Calculated properties

MACE-MPA-0 (machine-learned potential) predicts that CeAsP (space group P4/nmm) has a lowest optical phonon at the zone centre (negative if imaginary) of -73.69 cm⁻¹.
PBE predicts that ZrTiO4 (space group Pc) (-0.75% uniaxial strain along [100]) has a theoretical smallest direct gap of 2.914 eV. Experimentally, unstrained ZrTiO4 (alloy, Pbcn) has a band gap of 3.65 eV (diffuse reflectance at room temperature).
MACE-MPA-0 (machine-learned potential) predicts that tetragonal InPbS$_2$ (space group P4/mmm) has a shear modulus (Hill average) of 20.72 GPa, a Young's modulus (Hill average) of 55.15 GPa, an elastic constant C11 of 81.29 GPa, an elastic constant C12 of 52.61 GPa, an elastic constant C13 of 28.44 GPa and an elastic constant C33 of 106.9 GPa.
rigid-ion Morse (force field) gives orthorhombic Sr$_2$ZrSnO$_6$ (space group Amm2) (remark: doubtful; without LO-TO splitting) a highest zone-center phonon of 918 cm⁻¹.
LDA predicts that a 2D sheet of SnBiSbSe$_4$ (remark: doubtful) has an ionization energy of 5.61 eV.
PBEsol gives monoclinic Hf$_2$PdCoSi$_4$ (space group Pm) (under an applied pressure of 3 GPa) a volume of 14.8 Å³ per atom.
PBE predicts that trigonal Hg$_2$SSe (space group P3m1) has a volume of 28.9 Å³ per atom.
r²SCAN gives orthorhombic SrEu (space group Cmmm) ([010], [001] shear strain component = +4.5%) a magnetic moment of 0.00 μB per atom.
PET-OMat-S (machine-learned potential) gives 2H-copper gallium oxide a volume of 11.4 Å³ per atom. In the lab, CuGaO2 (R-3m) shows a volume of 11.32 Å³/atom (diffraction).
rSCAN gives monoclinic Cu$_2$Ta$_2$O$_7$ (space group C2) a magnetic moment of 0.00 μB per atom.
LDA predicts that monoclinic ScInBN$_3$ (space group C2/m) has a volume of 11.7 Å³ per atom.
PET-OMat-S (machine-learned potential) gives Lu2Ru3Fe3Si4 (space group P2/m) a formation energy of -0.59 eV per atom.
PBEsol predicts that trigonal InGa$_2$ScN$_4$ (space group P3m1) has a volume of 13.1 Å³ per atom.
LDA gives monoclinic Ni$_4$GeSi$_3$ (space group Pm) (uniaxial strain ∥ [001]: -0.75%) a volume of 11.8 Å³ per atom.
r2SCAN+rVV10 gives rhombohedral SbVC$_2$ (space group R3m) (remark: doubtful: the gap is so narrow that the bands may be inverted) an electron effective mass of 0.73 electron masses.
WC predicts that cubic MgAuF$_3$ (space group Pm$\bar{3}$m) has a formation energy of -2.19 eV per atom.
revPBE gives Cd2SeTe (space group R3m) a formation energy of -0.55 eV per atom.
r²SCAN gives PtS-type platinum(II) oxide a density of 13.52 g/cm³, a lattice constant a of 3.130 Å and a mean distance from the Pt site to its 4 nearest neighbours of 2.049 Å. Experimentally, it has a density of 14.1 g/cm³ (tetragonal, 298 K) and a = 3.04, c = 5.33 Å (B17 type).
PBE+SOC predicts that OsSi (space group Pm-3m) (+4.5% shear strain between [110] and [001]) (remark: doubtful) has a density of states within about 0.2 eV of the Fermi level of 0.110 states/eV per atom.
PBEsol predicts that hexagonal cadmium telluride (CdTe) (space group P6$_3$mc) has an electron effective mass of 0.06 electron masses. Experimentally, CdTe (zincblende, F-43m) has an electron mass of 0.11 m_e (300 K).
GFN1-xTB (tight binding) gives tetragonal SiGe$_3$ (space group P$\bar{4}$m2) a lowest optical phonon at the zone centre (negative if imaginary) of 71.25 cm⁻¹.
MACE-MPA-0 (machine-learned potential) predicts that orthorhombic PdNi$_2$ (space group Immm) has a lowest optical phonon at the zone centre (negative if imaginary) of 139.3 cm⁻¹.
PBE predicts that Cr2HfTiN4 (space group P2/m) (+3.6% shear strain between [100] and [010]) has a density of states within about 0.2 eV of the Fermi level of 0.255 states/eV per atom, a spin polarisation near the Fermi level of -69.34 %, a largest spin moment on one atom of 2.329 μB, an energy relative to the unstrained cell of 6.467 meV/atom and a shear stress of 5.923 GPa.
HSE06@PBE gives monoclinic GeSi$_2$N$_4$ (space group Cc) (uniaxial strain ∥ [010]: -0.5%) a theoretical band gap of 4.77 eV.
rev-vdW-DF2 gives hexagonal AlBNP (space group P$\bar{6}$m2) a density of states within about 0.2 eV of the Fermi level of 0.250 states/eV per atom.
PET-OMAD-S (machine-learned potential) predicts that monoclinic HfWO$_5$ (space group Pm) (uniaxial strain ∥ [100]: +1.5%) has a volume of 13.7 Å³ per atom.
MACE-MPA-0 (machine-learned potential) gives orthorhombic TaNbN$_2$ (space group Imm2) a bulk modulus of 407 GPa.
PBEsol gives cubic NaAu$_2$ (space group Fd$\bar{3}$m) (under an applied pressure of 7.5 GPa) a lattice constant a of 7.658 Å, a density of 12.33 g/cm³, a mean distance to the nearest neighbour of 2.863 Å, a shortest distance from Au to its first shell of neighbours of 2.707 Å, a longest distance from Au to its first shell of neighbours of 2.707 Å and a change in volume of -6.836 %. Measurements on NaAu2 (C15 (Cu2Mg type), Fd-3m) at ambient pressure find a = 7.79 Å.
PBEsol predicts that WMoPdSi3 (space group Amm2) has a theoretical band gap of 0.00 eV.
PET-OMat-S (machine-learned potential) gives monoclinic PdPt$_2$Co$_3$O$_6$ (space group C2/m) (under an applied pressure of 16 GPa) a volume of 9.7 Å³ per atom.
r²SCAN predicts that monoclinic Co$_2$PtNiGe$_8$ (space group C2/m) ((001)-plane biaxial strain: -0.8%) has a density of states within about 0.4 eV of the Fermi level of 0.281 states/eV per atom, an energy relative to the unstrained cell of 1.138 meV/atom and a mean in-plane stress, positive in tension of -1.426 GPa.
optB88-vdW gives CuAu-ordered silver indium selenide a volume of 29.2 Å³ per atom. Experimentally, AgInSe2 (I-42d) has a volume of 27.00 Å³/atom (diffraction).